First-principles data

## NScSnTi in P3̄m1, trigonal
PET-MAD-S 1.6 (machine-learned potential) results
atomic volume: 16 Å^3/atom

## B₂Co₃Y in P6/mmm, hexagonal
r2SCAN+rVV10 results
atomic volume: 11 Å^3/atom
experiment: volume = 11.11 Å³/atom (diffraction)

## Mn₃MoNb₂ in R3̄m, rhombohedral
SevenNet-0 (machine-learned potential) results
atomic volume: 14 Å^3/atom

## Kr in P6₃/mmc, hexagonal
rVV10 results
atomic volume: 42 Å^3/atom

## Lu₂O₅Sr₂ in P4/mmm, tetragonal
GGA-PBEsol results
atomic volume: 16 Å^3/atom

## O in P42/mnm
HSE06+D3(BJ) results
atomic volume: 21 Å^3/atom

## FeCoAl in I4mm
SevenNet-0 (machine-learned potential) results
remark: doubtful: it relaxed to a cell whose proportions differ from the given one's by over 8%
atomic volume: 12 Å^3/atom

## CoGeMn in I4mm, tetragonal
GGA-PBEsol results
atomic volume: 12 Å^3/atom

## CaH₆LuNa in P6̄, hexagonal
r²SCAN results
atomic volume: 11 Å^3/atom

## InAu2Sb in P4/mmm, +1% uniaxial strain along [100]
r²SCAN results
atomic volume: 23 Å^3/atom

## La12Ga3Al in P4/mmm
HSE12+SOC results
atomic volume: 31 Å^3/atom

## Ca₃NSb₂Sc in Immm, orthorhombic
GGA-PBEsol results
atomic volume: 24 Å^3/atom

## Al₅As₄InP₂ in P3m1, trigonal
GFN1-xTB (tight binding) results
atomic volume: 22 Å^3/atom

## AlBaFO₄Sr₂ in I4/mcm, tetragonal
GGA-PBEsol results
atomic volume: 15 Å^3/atom

## O1-NiO₂, -1.5% [0001] uniaxial strain
HSE06+D3 results
atomic volume: 10 Å^3/atom

## Se₅SrY₄ in R3̄m, rhombohedral
GGA-PBEsol results
atomic volume: 24 Å^3/atom